Crystal & Space group & Case & experiment & Functional & Remark & Result \\
\hline
O4 Ta1 V1 (100) & Cmmm, orthorhombic & slab thickness = 6.6 Å & - & vdW-DF & - & magnetic moment per atom 0.3 μB/atom \\
In4 N1 P2 Sb1 & P-4m2, tetragonal & Ge substitutional on P (Ge$_{\mathrm{P}}$), 1/8 substitution & - & PET-MAD-S 1.6 (machine-learned potential) & - & energy of substitution 1.2 eV \\
Br2 Cl3 Cs1 I1 Pb2 Rb1 & Pmm2, orthorhombic & - & - & PBE0 & doubtful: it includes the strain energy of another functional's geometry & formation energy referenced to the Pmm2 phases of Cs$_{2}$Pb$_{2}$Cl$_{3}$IBr$_{2}$ and Rb$_{2}$Pb$_{2}$Cl$_{3}$IBr$_{2}$ 2.418 meV/atom \\
Na1 Sb1 Sn1 (10-10) & P6$_{3}$mc, hexagonal & slab thickness = 7.5 Å & - & DFT-PBEsol & - & ⟨d$_{NN}$⟩ 2.990 Å; separation of the film's two opposite outermost atomic planes 5.532 Å; shortest interatomic distance 2.901 Å \\
Ca1 O3 Ti1 & R-3, rhombohedral & - & Ca1 O3 Ti1 (Pnma): volume = 11.17 Å³/atom (298 K, diffraction) & DFT-PBEsol & - & V/N 12 Å³ per atom \\
Al3 Cu1 (10-10) & P-3m1, trigonal & slab thickness = 9.7 Å & - & DFT-PBEsol & - & surface energy σ 0.8 J/m^2 \\
O2 Ti1 (010) & Pnma, orthorhombic & slab thickness = 5.6 Å & O2 Ti1 (phase not stated): ionisation energy = 7.3 eV & DFT-PBEsol & - & ionization potential (IP) 7.9 eV \\
MgCd2ZnTe4 & Cm & (010) surface, 9.2 Å film & - & PW91 & - & electron affinity χ 3.8 eV \\
Mg5In & P-62m & (10-10) surface, 19.2 Å film & - & DFT-PBE & - & E$_{vac}$ − E$_{F}$ 3.5 eV \\
Ag1 Cu1 In4 (100) & I422, tetragonal & slab thickness = 6.9 Å & - & DFT-r2SCAN & - & E$_{vac}$ − E$_{F}$ 4.1 eV \\
Ge1 Pd1 Pt3 Si3 & Pm, monoclinic & neutral Si vacancy defect (Vac$_{\mathrm{Si}}$) (next to 2 Pd, 4 Pt and 2 Si), 32-site supercell, all Δμ = 0 relative to the elemental phases & - & DFT-r2SCAN & - & formation enthalpy 0.9 eV \\
ordered Ge$_{0.25}$Si$_{0.75}$ (11-20) & P3m1, trigonal & 9.6 Å thick hydrogen-passivated film & - & PBE0@PBE & - & computed direct gap E$_{g}$,dir 2.945 eV \\
GaSb & P3m1 & Cd substituting for Ga, 1 in 18 & - & DFT-PBE & - & lattice parameter along the a axis 4.389 Å; c lattice constant 7.246 Å; ⟨d⟩ from the doped site to its 4 NNs 2.789 Å; lattice volume change on a per-atom basis 0.494 % \\
Mg1 O6 Zn5 & P31m, trigonal & - & - & MACE-MPA-0+D3(BJ) (machine-learned potential) & - & G$_{H}$ 39.54 GPa; VRH Young's modulus 108.3 GPa; elastic stiffness c11 197.9 GPa; elastic stiffness c12 120.2 GPa; elastic stiffness c13 102.8 GPa; elastic stiffness c33 201.6 GPa \\
alpha-LaC$_{2}$ & - & neutral C vacancy defect (Vac$_{\mathrm{C}}$), La-rich limit, 24-atom supercell & - & DFT-PBE & - & formation enthalpy 0.9 eV \\
ordered Cd$_{0.2}$Hg$_{0.8}$S (100) & Imm2, orthorhombic & slab thickness = 6.2 Å & - & DFT (LDA) & - & computed direct gap E$_{g}$,dir 0.939 eV \\
Cr2 F6 K1 Tl1 & Fm-3m, cubic & Cd substitutional on Tl (Cd$_{\mathrm{Tl}}$), 1/4 substitution & - & DFT-PBEsol & - & lattice parameter along the a axis 8.246 Å; ⟨d⟩ from the doped site to its 12 NNs 3.030 Å; lattice volume change on a per-atom basis -1.445 % \\
Nb1 Se2 & P6$_{3}$/mmc, hexagonal & two-dimensional crystal, N = 3 layers & - & DFT-PBEsol & - & electronic DOS in a window of about ±0.2 eV centered on the Fermi energy 0.890 states/eV per atom \\
InGa2Sb3 & I-4m2 & - & - & DFT-r2SCAN & - & lattice parameter along the a axis 4.436 Å; c lattice constant 18.86 Å; volumetric mass density 5.543 g/cm³; ⟨d$_{NN}$⟩ 2.697 Å; shortest interatomic distance 2.675 Å \\
1T-TiSe$_{2}$ & - & two-dimensional crystal, N = 3 layers & - & rev-vdW-DF2 & - & E$_{vac}$ − E$_{F}$ 5.6 eV \\
Hf$_{2}$CSn MAX phase & - & neutral antisite Sn on the Hf sublattice (Sn$_{\mathrm{Hf}}$), 32-site supercell, all Δμ = 0 relative to the elemental phases & - & vdW-DF-cx & doubtful: it includes the strain energy of another functional's geometry & formation enthalpy 4.3 eV \\
ordered W$_{0.5}$Mo$_{0.5}$O$_{3}$ & P4mm, tetragonal & neutral O vacancy defect (Vac$_{\mathrm{O}}$) (next to 1 W), 32-site supercell, all Δμ = 0 relative to the elemental phases & - & DFT-PBEsol & - & formation enthalpy 3.3 eV \\
Al2B3P5 & Cm & (010) surface, 3.4 Å film & - & DFT-PBEsol & - & ⟨d$_{NN}$⟩ 1.963 Å; separation of the film's two opposite outermost atomic planes 3.179 Å; shortest interatomic distance 1.867 Å \\
zinc-blende Sn$_{0.5}$Ge$_{0.5}$ & - & - & - & MACE-MPA-0 (machine-learned potential) & - & V/N 28 Å³ per atom \\